{"formula": "Li2BaCrO4", "sg": "I-42m", "xc": "HSE06", "VRH shear modulus G [GPa]": 31.41, "VRH-averaged elastic modulus E [GPa]": 83.59, "elastic modulus C11 [GPa]": 134.5, "elastic modulus C12 [GPa]": 70.50, "elastic modulus C13 [GPa]": 55.03, "elastic modulus C33 [GPa]": 115.7}
{"formula": "Co2Ni2Cu3", "sg": "Imm2", "case": "at 8 GPa", "xc": "PET-OMat-S (machine-learned potential)", "volume per atom [Å³ per atom]": 10.8}
{"formula": "KV2S2O", "sg": "P4/mmm", "case": "+1.6% biaxial strain in the (001) plane, other dimensions held", "xc": "r2SCAN", "magnetic moment [μB per atom]": 0.00}
{"formula": "La6InPb2", "sg": "P-62m", "xc": "PET-OMat-S (machine-learned potential)", "VRH shear modulus G [GPa]": 11.06, "VRH-averaged elastic modulus E [GPa]": 30.17, "elastic modulus C11 [GPa]": 53.20, "elastic modulus C12 [GPa]": 35.82, "elastic modulus C13 [GPa]": 31.56, "elastic modulus C33 [GPa]": 38.52}
{"formula": "ZrPt2In", "sg": "P4/mmm", "xc": "HSE06", "computed E_gap [eV]": 0.00}
{"formula": "Bi2WO6 (BWO)", "sg": "C2/m", "xc": "DD-RSH-CAM", "computed E_gap [eV]": 3.48}
{"formula": "C18H10Se2", "sg": "P21/c", "xc": "rVV10", "orientationally averaged effective hole mass (harmonic average) [m_0]": 1.124, "VRH shear modulus G [GPa]": 4.87, "VRH-averaged elastic modulus E [GPa]": 13.14, "νH": 0.351}
{"formula": "RbVBr3", "sg": "P63/mmc", "case": "+1.5% uniaxial strain along [1-100]", "xc": "r2SCAN", "lattice constant a [Å]": 7.530, "lattice constant c [Å]": 6.441, "crystallographic density Dx [g cm⁻³]": 3.987, "average nearest-neighbour interatomic distance [Å]": 2.859, "shortest V nearest-neighbour distance [Å]": 2.644, "longest V–X distance (X = first-shell neighbor) [Å]": 2.649, "measured": "unstrained RbVBr3 (P63/mmc): a = 7.408, c = 6.28 Å (diffraction)"}
{"formula": "In5GaAs2Sb4", "sg": "Cm", "case": "+1% biaxial strain in the (010) plane, other dimensions held", "xc": "sX-LDA", "computed E_gap [eV]": 0.00}
{"formula": "MgReS4", "sg": "Cmmm", "xc": "TPSS", "DOS within ~0.2 eV of EF [states/eV per atom]": 0.477, "spin polarisation in the vicinity of the Fermi level [%]": 7.85, "highest spin moment of any atom [Bohr magnetons]": 0.743}
{"formula": "MgPd2Ag", "sg": "P4/mmm", "xc": "MACE-MPA-0 (machine-learned potential)", "volume per atom [Å³ per atom]": 16.3}
{"formula": "Ba2PbS3", "sg": "P-3m1", "case": "P3m1 order with 17% unlike pairs", "xc": "PBEsol", "volume per atom [Å³ per atom]": 29.7}
{"formula": "La3Ru2Ge3", "sg": "C2/m", "case": "on the lattice of La3Ru2Sn3", "xc": "PBEsol", "DOS within ~0.2 eV of EF [states/eV per atom]": 0.541, "VRH shear modulus G [GPa]": 26.91, "VRH-averaged elastic modulus E [GPa]": 65.98, "νH": 0.226, "aggregate compressional wave velocity VP [km s⁻¹]": 3.308, "transverse wave speed cT in a polycrystalline solid [km s⁻¹]": 1.969}
{"formula": "NbAs2 (niobium diarsenide)", "sg": "C2/m", "case": "+1.2% biaxial strain in the (001) plane", "xc": "HSE06", "E_strain [meV/atom]": 5.375, "avg. in-plane stress (+ = tension) [GPa]": 3.737}
{"formula": "C5FeO5", "sg": "C2/c", "case": "at 4.5 GPa", "xc": "rev-vdW-DF2", "volume per atom [Å³ per atom]": 12.4, "measured": "C5FeO5 (C2/c) at ambient pressure: volume = 16.01 Å³/atom (diffraction)"}
{"formula": "V7Mn", "sg": "I4/mmm", "xc": "HSE06", "volume per atom [Å³ per atom]": 12.6}